Computed values

Q: What does PBEsol give for ZnCd2Se3 (space group P3m1, No. 156)?
A: The lowest optical phonon at the zone centre (negative if imaginary) is 31.05 cm⁻¹, the mean lattice thermal conductivity at 300 K is 5.022 W/(m K), the lattice thermal conductivity across the c axis at 300 K is 4.909 W/(m K), the lattice thermal conductivity along the c axis at 300 K is 5.250 W/(m K) and the mean lattice thermal conductivity at 300 K with a single isotope of each element is 5.133 W/(m K).
Experiment gives ZnCd2Se3 (alloy, P63mc) a thermal conductivity of 2.449 W/(m K) (295 K, photopyroelectric diffusivity and effusivity).

Q: What does MACE-MPA-0 (machine-learned potential) give for GaTi3 (space group P63/mmc, No. 194) (at the lattice parameters of Ti3Sn)?
A: The lowest optical phonon at the zone centre (negative if imaginary) is 98.05 cm⁻¹.

Task: estimate the HISS+SOC result for InSrK2 (space group P4/mmm, No. 123).
Answer: lowest optical phonon at the zone centre (negative if imaginary) 29.64 cm⁻¹

Task: estimate the r²SCAN result for SrRaSTe (space group R3m, No. 160) (uniaxially strained by +2% along [0001]).
Answer: lowest optical phonon at the zone centre (negative if imaginary) 65.19 cm⁻¹, mean electronic relative permittivity 4.876, long-wavelength refractive index (mean over directions) 2.208 and birefringence (extraordinary less ordinary index) 0.013

Task: estimate the PET-OMat-S (machine-learned potential) result for L12 TiPt3 (space group Pm-3m) (at 12 GPa).
Answer: lowest optical phonon at the zone centre (negative if imaginary) 116.3 cm⁻¹

Q: What does SevenNet-l3i5 (machine-learned potential) give for Al2In2N3P (space group P3m1, No. 156)?
A: The lowest optical phonon at the zone centre (negative if imaginary) is 35.30 cm⁻¹.

Task: estimate the PBEsol result for PdBaO3 (space group P63mc, No. 186) (uniaxially strained by -2.4% along [11-20]).
Answer: lowest optical phonon at the zone centre (negative if imaginary) 82.54 cm⁻¹, mean electronic relative permittivity 5.792 and long-wavelength refractive index (mean over directions) 2.407

Q: What does rVV10 give for AsSeCl (space group C2/m, No. 12)?
A: The lowest optical phonon at the zone centre (negative if imaginary) is 62.05 cm⁻¹.

Task: estimate the HSE06 result for ZnAg2 (space group I4/mmm, No. 139) ((100) biaxial strain, ε = -1.2%).
Answer: lowest optical phonon at the zone centre (negative if imaginary) 90.06 cm⁻¹

Task: estimate the GAM result for Ga2In2As3Sb (space group P3m1, No. 156) (at a pressure of 1.5 GPa).
Answer: lowest optical phonon at the zone centre (negative if imaginary) 30.66 cm⁻¹

Task: estimate the r²SCAN result for V2ZrC2 (space group Immm, No. 71).
Answer: lowest optical phonon at the zone centre (negative if imaginary) 189.1 cm⁻¹

Task: estimate the r²SCAN result for ZnHgCd2Te4 (space group P3m1, No. 156).
Answer: lowest optical phonon at the zone centre (negative if imaginary) 19.38 cm⁻¹

Task: estimate the PET-OMat-S (machine-learned potential) result for SnSiS2Se2 (space group C2, No. 5).
Answer: lowest optical phonon at the zone centre (negative if imaginary) 47.94 cm⁻¹, mean lattice thermal conductivity at 300 K 2.601 W/(m K) and mean lattice thermal conductivity at 300 K with a single isotope of each element 2.643 W/(m K)

Task: estimate the r²SCAN result for Sn8Cu2AgIn (space group I4/mmm, No. 139).
Answer: lowest optical phonon at the zone centre (negative if imaginary) 28.92 cm⁻¹

Task: estimate the HSE06 result for TiMnCu2S2Se2 (space group Fmm2, No. 42) (remark: not the ground state).
Answer: lowest optical phonon at the zone centre (negative if imaginary) 55.68 cm⁻¹

Q: What does r²SCAN give for kotulskite (PdTe) (space group P63/mmc, No. 194) ((0001) biaxial strain, ε = +1%)?
A: The lowest optical phonon at the zone centre (negative if imaginary) is 64.17 cm⁻¹.

Q: What does r²SCAN+rVV10 give for Pb2CaBr6 (space group R-3m, No. 166)?
A: The lowest optical phonon at the zone centre (negative if imaginary) is 14.90 cm⁻¹.

Q: What does PBEsol give for NbAs (space group I41md, No. 109) ((100) biaxial strain, ε = +1.2%)?
A: The lowest optical phonon at the zone centre (negative if imaginary) is 146.4 cm⁻¹.

Q: What does PBEsol give for InZnSc2 (space group P4/mmm, No. 123) (+6.75% [100]/[001] shear strain)?
A: The lowest optical phonon at the zone centre (negative if imaginary) is 101.3 cm⁻¹.

Task: estimate the CHGNet 0.3.0 (machine-learned potential) result for GaInPSb (space group Pmm2, No. 25) (at the lattice parameters of InGaAsSb).
Answer: lowest optical phonon at the zone centre (negative if imaginary) 18.12 cm⁻¹

Task: estimate the PBEsol result for Nb3Mo2Pd (space group P4/mmm).
Answer: lowest optical phonon at the zone centre (negative if imaginary) 71.04 cm⁻¹

Q: What does r²SCAN give for InGaCdO4 (space group R3m)?
A: The lowest optical phonon at the zone centre (negative if imaginary) is 65.69 cm⁻¹.

Task: estimate the r²SCAN result for GaRhRuHf (space group F-43m, No. 216).
Answer: lowest optical phonon at the zone centre (negative if imaginary) 174.3 cm⁻¹

Q: What does PBEsol give for Na2MgHgF6 (space group R3) (+0.5% uniaxial strain along [1-100])?
A: The lowest optical phonon at the zone centre (negative if imaginary) is 103.1 cm⁻¹, the mean electronic relative permittivity is 2.356 and the long-wavelength refractive index (mean over directions) is 1.535.

Task: estimate the PBEsol result for Ga2AsPSe6Te2 (space group P1, No. 1).
Answer: lowest optical phonon at the zone centre (negative if imaginary) 28.17 cm⁻¹

Q: What does HSE06 give for Co2AlGe (space group P4/mmm)?
A: The lowest optical phonon at the zone centre (negative if imaginary) is 179.3 cm⁻¹.

Task: estimate the PBEsol result for Mg3Cu2Rh (space group P4/mmm, No. 123).
Answer: lowest optical phonon at the zone centre (negative if imaginary) 105.1 cm⁻¹

Q: What does r²SCAN give for AuRb2H5 (space group I4mm, No. 107) ((001) biaxial strain, ε = +2.4%)?
A: The lowest optical phonon at the zone centre (negative if imaginary) is 61.34 cm⁻¹.

Q: What does PET-OMat-S (machine-learned potential) give for InCuAgSc (space group F-43m, No. 216) ((001) biaxial strain, ε = +2%)?
A: The lowest optical phonon at the zone centre (negative if imaginary) is 96.44 cm⁻¹.

Task: estimate the HSE06 result for BaAsF (space group Cmcm).
Answer: lowest optical phonon at the zone centre (negative if imaginary) 69.60 cm⁻¹

Q: What does r²SCAN+D3(BJ)-ATM give for CsSrH2F (space group P4/mmm) (at 1 GPa)?
A: The lowest optical phonon at the zone centre (negative if imaginary) is 54.58 cm⁻¹, the mean electronic relative permittivity is 2.807, the long-wavelength refractive index (mean over directions) is 1.675 and the birefringence (extraordinary less ordinary index) is -0.007.

Task: estimate the r²SCAN result for Al4GaN2P3 (space group I-4m2, No. 119) ((001) biaxial strain, ε = -1.6%).
Answer: lowest optical phonon at the zone centre (negative if imaginary) 95.50 cm⁻¹